DFT results

Q: What does DFT-PBEsol give for Sr2CoWO6 (Fm-3m)?
A: The volume is 12.1 Å³ per atom.
As measured, Sr2CoWO6 (P21/c) has a volume of 12.39 Å³/atom (diffraction).

Q: What does DFT-PBEsol give for TiPtSi₂ (Pmn2₁, no. 31)?
A: The volume is 15.1 Å³ per atom.

Task: estimate the MACE-MPA-0 (machine-learned potential) result for zinc-blende InP (F-43m).
Answer: volume 26.7 Å³ per atom
In the lab, it shows a volume of 25.03 Å³/atom (diffraction).

Q: What does DFT-r2SCAN give for WMo₂ (P3̄m1, no. 164) ((0001) plane strained biaxially by +1.2%)?
A: The volume is 16.0 Å³ per atom.

Q: What does PBE+D3(BJ) give for MoReS₃Se (P3m1, no. 156) ((0001) plane strained biaxially by +0.5%)?
A: The volume is 17.6 Å³ per atom.

Task: estimate the SevenNet-l3i5 (machine-learned potential) result for Mg2CdZnO4 (P4/mmm).
Answer: volume 11.1 Å³ per atom

Q: What does DFT-PBEsol give for Hf3ZrO8 (Pmm2) (+1.5% biaxial strain in the (010) plane)?
A: The volume is 11.2 Å³ per atom.

Task: estimate the DFT-PBE result for Mn₃SeO₆ (R3̄, no. 148).
Answer: volume 11.3 Å³ per atom